Crystal & Symmetry & System & experimental value & Functional & Volume per atom [Å³ per atom] \\
\hline
orthorhombic barium platinate & Cmcm & - & - & LDA & 13 \\
monoclinic AsS2 & P2_1 & - & - & rVV10 & 23 \\
Zr2VN3 & C2/m & - & - & HISS & 11 \\
rhombohedral SrZn & R-3m & - & - & MACE-MPA-0 (machine-learned potential) & 35 \\
tetragonal Cr3WSb8 & P422 & -2.4% (110) biaxial strain & - & optPBE-vdW & 21 \\
BaZn2O3 & Immm & - & - & r2SCAN & 13 \\
tetragonal Au4Ag & I4/mmm & - & - & HSE06 & 18 \\
delta1-molybdenum mononitride & - & - & MoN (P63mc): volume = 10.01 Å³/atom (diffraction) & PET-OMat-S (machine-learned potential) & 10 \\